DFT results

PET-OMat-S (machine-learned potential) gives In7N2P2Sb3 (R3m, rhombohedral) an E_form of 0.13 eV atom⁻¹.

rev-vdW-DF2 gives Zr4N2O5 (I4cm, tetragonal) a computed bandgap energy of 2.36 eV.

HSEsol predicts that α-Ti (P63/mmc, hexagonal) ([0001], [11-20] shear strain component = +6.75%) has a computed bandgap energy of 0.00 eV. When unstrained Ti (P63/mmc) is measured, the band gap is 0 eV (a metal, no gap).

r2SCAN+D3(BJ) gives C6H2I2N2O (P212121) a volume per atom of 16.1 Å³ per atom.

SG4 predicts that MoCu2 (I4/mmm, tetragonal) has a volume per atom of 12.7 Å³ per atom.

r2SCAN+rVV10 predicts that MnRuBr6 (C2/m, monoclinic) has an E_form of -0.86 eV atom⁻¹.

rev-vdW-DF2 predicts that TiPtSe4 (P-3m1, trigonal) has a computed bandgap energy of 0.00 eV.

hybrid DFT (HSE06) gives Lu3C2 (P-3m1, trigonal) (lattice fixed to that of Sc3C2) an elastic constant C33 of 163.8 GPa, an elastic constant C44 of 19.23 GPa, a Hill-averaged Poisson ratio of 0.317, a vL (polycrystal) of 4.011 km s⁻¹, an aggregate shear-wave velocity VS of 2.078 km s⁻¹ and a Debye temperature ΘD from the average sound velocity of 270.8 K.

hybrid DFT (HSE06) predicts that URhSb (F-43m) has a net magnetization of 0.67 μ_B/atom.

DFT (LDA) gives ScTi3Si2 (Fmm2, orthorhombic) a density of states within about 0.2 eV of the Fermi energy of 0.970 states/eV per atom.

hybrid DFT (HSE06) gives LaCuOS (P4/nmm, tetragonal) an effective mass of electrons of 0.54 m₀.

SCAN+rVV10 predicts that ordered Si1.5Ge0.5C (Cmc21, orthorhombic) (uniaxially strained by +0.5% along [100]) has an effective mass of electrons of 0.30 m₀.